DFT results

crystal & symmetry & system & measured & functional & remark & result \\
\hline
α-Zr & - & +3% (10-10) biaxial strain & - & GGA-PBE & without LO-TO splitting & highest zone-center phonon 122 cm⁻¹ \\
K4TiSe4 & P-43m, no. 215 & - & - & GGA-PBE & - & hole mass (harmonic mean over directions) 3.100 m_e \\
MnPtNi6 & Fm-3m, no. 225 & +2.4% (111) biaxial strain & - & SevenNet-0 (machine-learned potential) & - & volume 11.9 Å³ per atom \\
LaInTe3 & P3m1, no. 156 & - & - & MACE-MPA-0+D3(BJ) (machine-learned potential) & - & volume 36.9 Å³ per atom \\
Ba2SrTi3O9 & P4/mmm, no. 123 & -4.5% [100] uniaxial strain & - & GGA-PBEsol & - & hole mass (harmonic mean over directions) 1.153 m_e; energy relative to the unstrained cell 25.25 meV/atom; uniaxial stress, positive in tension -15.23 GPa \\
Ge3Si3N8 & C2 & - & - & r²SCAN & doubtful & hole mass (harmonic mean over directions) 1.444 m_e \\
SnZrS4 & - & 2D sheet & - & SCAN & - & ionization energy 6.88 eV \\
RuCo2NiSi8 & C2/m, no. 12 & under 9 GPa & - & GGA-PBE & - & density of states within about 0.4 eV of the Fermi level 0.337 states/eV per atom \\
Li2MgMn3O8 & R-3m, no. 166 & -1.6% (0001) biaxial strain & unstrained Li2MgMn3O8 (cation-ordered cubic spinel, P4332): ordered moment = 3 μB (powder, for Mn, 1.8 K, SQUID magnetisation isotherm up to 7 T) & GGA-PBEsol & - & largest spin moment on one atom 2.711 μB \\
TiTaC2 & P2/m & +1.5% uniaxial strain along [001] & - & TPSS & - & density of states within about 0.4 eV of the Fermi level 0.290 states/eV per atom \\
TaSbV2O10 & P4, no. 75 & -0.8% (001) biaxial strain & - & GGA-PBEsol & - & energy relative to the unstrained cell 0.991 meV/atom; mean in-plane stress, positive in tension -1.104 GPa \\
MgZnGe2O6 & R3 & -2.4% uniaxial strain along [11-20], other dimensions held & - & HSE06@PBE & - & calculated band gap 5.07 eV \\
TiO2 (anatase) & - & ε_biax = +2.4% in the (001) plane, all other strains zero & - & GGA-PBE & - & mean distance to the nearest neighbour 1.993 Å; shortest distance from Ti to its first shell of neighbours 1.993 Å; longest distance from Ti to its first shell of neighbours 2.003 Å \\
GaS & - & 2D sheet & - & GGA-PBEsol & - & ionization energy 6.34 eV \\
Fe3Ni2 & C2/m, no. 12 & +2.4% (100) biaxial strain & - & EAM (force field) & doubtful: this method may have relaxed the cell to another structure than the given one & energy relative to the unstrained cell 10.32 meV/atom; mean in-plane stress, positive in tension 6.163 GPa \\
Zr2NTe & P4/mmm & - & - & SevenNet-0 (machine-learned potential) & without LO-TO splitting & highest zone-center phonon 336 cm⁻¹ \\
FeOF & Pmn2_1, no. 31 & -2.4% (001) biaxial strain & - & GGA-PBEsol & - & volume 10.5 Å³ per atom \\
Hg7SeSTe5 & Cm, no. 8 & +1.5% (001) biaxial strain & - & Stillinger-Weber (force field) & - & volume 32.0 Å³ per atom \\
TaVC2 & R-3m, no. 166 & - & - & optB88-vdW & - & density of states within about 0.2 eV of the Fermi level 0.432 states/eV per atom; mean Fermi velocity 4.646 10⁵ m/s \\
3C-SiC & F-43m, no. 216 & -1.5% [001] uniaxial strain & unstrained SiC (3C, F-43m): electron mass = 0.32 m_e (conductivity) & GGA-PBE & doubtful: the result may have an error that comes from the set-up or the analysis & electron effective mass 0.30 electron masses \\
In2TeSe & Cm, no. 8 & -2.4% [100] uniaxial strain & - & MACE-MPA-0+D3(BJ) (machine-learned potential) & - & volume 32.3 Å³ per atom \\
Sn2Si3CGe4 & R3m, no. 160 & - & - & rev-vdW-DF2 & doubtful: it includes the strain energy of another functional's geometry & formation energy 0.40 eV per atom \\
In2AlN3 & Immm, no. 71 & - & - & r²SCAN & - & electron effective mass 0.15 electron masses \\
Ge3Si8C & Cm, no. 8 & -3% [100] uniaxial strain & - & GFN1-xTB (tight binding) & - & volume 21.1 Å³ per atom \\
Fe6PtCo & P4/mmm, no. 123 & -3% (110) biaxial strain & - & EAM (force field) & - & energy relative to the unstrained cell 12.93 meV/atom; mean in-plane stress, positive in tension -5.682 GPa \\
AlBN2 & P-4m2 & -1% biaxial strain in the (110) plane & - & HSE & - & calculated band gap 4.31 eV \\
beta-LiPb & - & -3.6% [110] uniaxial strain & - & GGA-PBE & - & density of states within about 0.2 eV of the Fermi level 0.343 states/eV per atom; mean Fermi velocity 13.69 10⁵ m/s \\
Cr3Co3Ir2 & P-6m2, no. 187 & - & - & DFT-LDA & - & density of states within about 0.2 eV of the Fermi level 1.011 states/eV per atom \\
WMoS2Se2 & P-6m2, no. 187 & +1% strain along the [1-100] axis, no transverse cell relaxation & WMoS2Se2 (alloy, P63/mmc): optical gap = 1.74 eV (nanostructure, UV-Vis absorbance) & PBE+D3(BJ) & - & calculated smallest direct gap 0.611 eV \\
YIn2GaN4 & Cm, no. 8 & - & - & GGA-PBE & - & lowest optical phonon at the zone centre (negative if imaginary) 85.92 cm⁻¹ \\
TaVN2 & P-6, no. 174 & +1.5% [1-100] uniaxial strain & - & GGA-PBE & - & lattice constant a 5.134 Å; lattice constant c 5.632 Å; density 10.18 g/cm³; mean distance to the nearest neighbour 2.019 Å; shortest distance from V to its first shell of neighbours 1.926 Å; longest distance from V to its first shell of neighbours 2.102 Å \\
zinc-blende GaN & F-43m & +3% uniaxial strain along [111], other dimensions held & unstrained GaN (zincblende, F-43m): band gap = 3.3 eV (0 K) & HSE06@PBE & - & calculated band gap 2.44 eV \\